First-principles data

PBEsol predicts that palladium-site gold (next to 3 Ge and 9 Pd) in Pd₂₅Ge₉ in P-3, trigonal (sublattice concentration 1/25) has a substitution energy of 0.6 eV. r2SCAN+D3(BJ) gives a 2D form of ordered In₀.₈₇₅Ga₀.₁₂₅Se in R3m, rhombohedral (N = 2 layers) a cleavage energy of 0.3 J/m². PBEsol gives neutral palladium on the yttrium site in Y₃PdAl₅ in P31m, trigonal (supercell of 27 atoms) a density of states within about 0.4 eV of the Fermi level of 0.465 states/eV per atom. rVV10 gives AlSF in P3m1, trigonal an electron effective mass of 0.32 electron masses. HISS predicts that Co₅PdHfGe₄ in Amm2, orthorhombic has a density of states within about 0.4 eV of the Fermi level of 0.311 states/eV per atom and an energy of mixing from Co6HfGe4 and Pd6HfGe4 in the P-6m2 structure of 55.00 meV/atom. r2SCAN predicts that RhZn₁₅ in P312, trigonal has a density of states within about 0.4 eV of the Fermi level of 0.226 states/eV per atom. PBEsol gives a 2D form of Ag₂RhBr₆ in P-31m, trigonal (1L) a calculated band gap of 0.0 eV. rVV10 predicts that CoCl₃ in P-31m, trigonal has a volume of 21 Å³ per atom. r2SCAN gives the (001) surface of Mg₆Ga₅Al in Immm, orthorhombic (d_slab = 12.8 Å) a density of states within about 0.2 eV of the Fermi level of 0.351 states/eV per atom. PBEsol predicts that a neutral V vacancy in V6PdAl in Pm-3 (32-atom cell, from the pure elements) has a formation energy of 2.4 eV. SevenNet-0 (machine-learned potential) gives CaIrAlGa₅ in P4mm, tetragonal a volume of 19 Å³ per atom. N12-SX predicts that a 2D form of HfTe₅ in Cm, monoclinic (N = 3 layers) has a calculated band gap of 0.6 eV. In the lab, bulk HfTe5 (Cmcm) shows a band gap of 0.03 eV (single crystal, Arrhenius fit of resistivity).